First-principles data

Calculations on rhombohedral C1 Hf1 N1 Zr1 [No. 160] with DFT-PBEsol yield a formation energy of -1.50 eV/atom.
With MACE-MPA-0 (machine-learned potential), we obtain for tetragonal N2 Ni1 Pb2 [No. 139] a formation energy of 0.55 eV/atom.
In experiments on NbSi2 (P6222), the formation enthalpy is -138 kJ/mol (298 K). With DFT-r2SCAN, we obtain for C54 NbSi₂ [No. 70] (remark: doubtful: it includes the strain energy of another functional's geometry) a formation energy of -0.50 eV/atom.
Calculations on rhombohedral Mo1 S1 Te1 [No. 160] with r²SCAN+rVV10 (remark: doubtful: it includes the strain energy of another functional's geometry) yield a formation energy of -0.61 eV/atom.
With DFT-PBE, we obtain for cubic Co5 Cu1 Se8 [No. 216] (remark: doubtful: it includes the strain energy of another functional's geometry) a formation energy of -0.29 eV/atom.
With DFT (LDA), we obtain for orthorhombic Br1 K2 P1 Pb1 [No. 65] a formation energy of -0.76 eV/atom.
Calculations on rhombohedral Re1 W3 [No. 166] with DFT-PBE yield a formation energy of 0.05 eV/atom.
With DFT-PBEsol, we obtain for Ga3In2Sb5 [Imm2] a formation energy of -0.09 eV/atom.
With MS2, we obtain for trigonal Al2 As1 In1 P2 [No. 156] a formation energy of -0.52 eV/atom.
With DFT-PBEsol, we obtain for Pb2SeTe [P4/mmm] a formation energy of -0.42 eV/atom.
Calculations on tetragonal La1 O6 Sc2 Y1 [No. 123] with DFT-PBEsol (remark: doubtful: it includes the strain energy of another functional's geometry) yield a formation energy of -3.50 eV/atom.
With PBE+D3(BJ), we obtain for trigonal Mo1 S3 Se1 Ta1 [No. 156] a formation energy of -1.01 eV/atom.
Calculations on trigonal C1 Ge2 Si2 Sn1 [No. 156] with DFT-PBEsol (remark: doubtful: it includes the strain energy of another functional's geometry) yield a formation energy of 0.42 eV/atom.
With PET-MAD-S 1.6 (machine-learned potential), we obtain for orthorhombic ordered In₀.₅Al₀.₅Bi [No. 47] a formation energy of 0.16 eV/atom.
With r²SCAN+rVV10, we obtain for trigonal Re1 S1 Se1 [No. 164] a formation energy of -0.26 eV/atom.
Measurements on SiC (3C, F-43m) find a formation enthalpy of -62.7 kJ/mol (298 K). With MACE-MPA-0 (machine-learned potential), we obtain for SiC [Imm2] (remark: doubtful: it relaxed to a cell whose proportions differ from the given one's by over 8%) a formation energy of 0.37 eV/atom.
With DFT-PBEsol, we obtain for monoclinic Na1 Si1 [No. 15] a formation energy of -0.01 eV/atom.
With vdW-DF-C09, we obtain for tetragonal ordered Sr₀.₅Ca₀.₅ZrO₃ [No. 121] (remark: doubtful: it includes the strain energy of another functional's geometry) a formation energy of -3.60 eV/atom.
Calculations on orthorhombic ordered In₀.₅Ga₀.₅Te [No. 31] with PET-OMAD-S (machine-learned potential) yield a formation energy of -0.24 eV/atom.
Calculations on orthorhombic Hf1 N3 Ti1 Zr1 [No. 44] with vdW-DF-C09 yield a formation energy of -2.24 eV/atom.
As measured, HfTiO4 (orthorhombic alpha-PbO2 type, disordered, Pbcn) has a formation enthalpy of -2034 kJ/mol, or -3.513 eV/atom (powder, 298 K, oxide-melt solution calorimetry with tabulated oxide enthalpies). With DFT-PBE, we obtain for HfTiO4 [I-4m2] (remark: doubtful: it includes the strain energy of another functional's geometry) a formation energy of -3.29 eV/atom.
Calculations on HfNb3O8 [I-42m] with DFT-PBEsol yield a formation energy of -2.75 eV/atom.
Calculations on hexagonal Co1 Cu1 [No. 187] with revTPSS (remark: doubtful: it includes the strain energy of another functional's geometry) yield a formation energy of 0.14 eV/atom.
Experimentally, Cd3P2 (P42/nmc) has a formation enthalpy of -120 kJ/mol (298 K, thermochemical tables). With DFT-PBEsol, we obtain for Cd3P2 [Pn-3m] a formation energy of 0.21 eV/atom.
When Cu3 Se2 (P-421m) is measured, the formation enthalpy is -0.201 eV/atom (298.15 K, mean of direct synthesis calorimetry and electrochemical cell results). With rSCAN, we obtain for tetragonal Cu3 Se2 [No. 99] (remark: doubtful: it includes the strain energy of another functional's geometry) a formation energy of -0.13 eV/atom.
With PET-OMat-S (machine-learned potential), we obtain for CoPtSi4 [R-3m] a formation energy of -0.44 eV/atom.
With DFT (LDA), we obtain for NaLiTaNbO6 [R3] (remark: doubtful: it includes the strain energy of another functional's geometry) a formation energy of -2.97 eV/atom.
With rSCAN, we obtain for Janus SnSSe [P3m1] (remark: doubtful: it includes the strain energy of another functional's geometry) a formation energy of -0.44 eV/atom.
With DFT-r2SCAN, we obtain for tetragonal ordered Ge₀.₇₅Si₀.₂₅ [No. 115] a formation energy of 0.01 eV/atom.
With DFT-PBEsol, we obtain for Ba2ZrTiO6 [Pmm2] (started as Pmm2) a formation energy of -3.28 eV/atom.
Calculations on tetragonal In2 Mo1 O6 [No. 136] with DFT-r2SCAN yield a formation energy of -1.89 eV/atom.
With PBE+D3(BJ), we obtain for rhombohedral B5 N6 Sc1 [No. 155] a formation energy of -0.97 eV/atom.